monoclinic WSSe (space group Cm, No. 8), freestanding sheet, 2-layer; r2SCAN+D3(BJ); computed smallest direct gap: 1.774 eV; vs lab value: WSSe (alloy, P63/mmc): optical gap 1.77 eV (1 layer, micro-photoluminescence peak)
hexagonal WMoS4 (space group P-6m2, No. 187), (0001) biaxial strain, ε∥ = -1%; rev-vdW-DF2; lattice constant a: 3.119 Å; lattice constant c: 12.45 Å
monoclinic Mo2Ti2ZrHfN6 (space group Pm, No. 6); rSCAN; density of states within about 0.4 eV of the Fermi level: 0.305 states/eV per atom
monoclinic SnAl6ZnN8 (space group Pm, No. 6), neutral missing N atom (site 3 of 6), 32 atoms/cell; DFT-LDA (remark: doubtful: the moment doesn't fit the electron count, so bands are partly filled on this k-mesh); net spin moment of the cell: 0.523 μB; largest spin moment on one atom: 0.140 μB
cubic aluminum nitride (space group F-43m, No. 216); DFT-LDA; volume: 10 Å³ per atom; vs lab value: AlN (P63mc): volume 10.43 Å³/atom (diffraction)
tetragonal GaInAg2Te4 (space group I-4, No. 82), Ge substituting for Ga, 1 in every 4 substituted; HSEsol (remark: doubtful: the step to a band edge, which was taken from another method's bands, may not hold here); computed gap between filled and empty levels: 0.000 eV
orthorhombic Nb5TaP6 (space group Imm2, No. 44); PET-MAD-S 1.6 (machine-learned potential); lowest optical phonon at the zone centre (negative if imaginary): 120.1 cm⁻¹
monoclinic Ga3In2P5 (space group Cm, No. 8); DFT (PBE); formation energy: -0.3 eV per atom
monoclinic ZrSiN2O (space group Cc, No. 9); DFT (PBE); electron effective mass: 2.27 electron masses
HfSn4S10 (space group C2/m), sheet, 2 layers; DFT-LDA (remark: doubtful: the k-mesh, or the interpolation on it, may be too coarse); computed smallest direct gap: 1.230 eV
rhombohedral V2TaB6 (space group R-3m, No. 166); AM05; density of states within about 0.4 eV of the Fermi level: 0.434 states/eV per atom
hexagonal Si2CGe (space group P63mc, No. 186), Ga substituting for Si (3-fold site), x_Ga = 25%; RPBE; density of states within about 0.4 eV of the Fermi level: 0.156 states/eV per atom
MoO3 (space group P6/mmm); PET-OMAD-S (machine-learned potential); highest zone-centre vibration of the computed cell: 907.8 cm⁻¹
Ni2Ag3 (space group C2/m); DFT (PBEsol); magnetic moment: 0.1 μB per atom
CuAu-I ordered InGaAs2 (space group P-4m2), Ti substituting for Ga, 1 in 8; SevenNet-l3i5+D3(BJ) (machine-learned potential); substitution energy: 0.0 eV
monoclinic GeBiSbTe4 (space group P21/m, No. 11), freestanding sheet, 2-layer; rev-vdW-DF2; electron affinity: 4.4 eV
rhombohedral Al2InScO6 (space group R3, No. 146); PW91; computed band gap: 3.7 eV
Sn3SiGe4 (space group P3m1), neutral Sn-on-Si antisite, 32-atom cell; DFT (PBE); density of states within about 0.4 eV of the Fermi level: 0.099 states/eV per atom
trigonal ZrHf2C3(10-10) slab (space group P-3m1, No. 164), 5.7 Å thin film; DFT (PBE); mean distance to the nearest neighbour: 2.137 Å; distance between the film's outermost nuclei: 4.346 Å; shortest distance between two atoms: 2.130 Å
rhombohedral Al4P3As (space group R3m, No. 160); DFT (PBEsol); lattice constant a: 3.905 Å; lattice constant c: 38.27 Å; density: 2.719 g/cm³; mean distance to the nearest neighbour: 2.378 Å; shortest distance between two atoms: 2.368 Å
Ti2NbCo9 (space group Cmmm), Ni substituting for Co (site 3 of 4), 5.56% Ni; r2SCAN meta-GGA; lattice constant a: 5.048 Å; lattice constant b: 15.14 Å; lattice constant c: 3.552 Å; mean distance from the doped site to its 12 nearest neighbours: 2.525 Å; change in volume per atom: 0.149 %
LaNiZnSi (space group Cmmm); DFT (PBE) (remark: without LO-TO splitting); highest zone-center phonon: 355 cm⁻¹
CdBiO2Br (space group P21/m), (010) surface, 4.2 Å film; DFT (PBE); electron affinity: 3.5 eV
AuCuSn2 (space group P3m1); r2SCAN meta-GGA (remark: doubtful); density of states within about 0.4 eV of the Fermi level: 0.306 states/eV per atom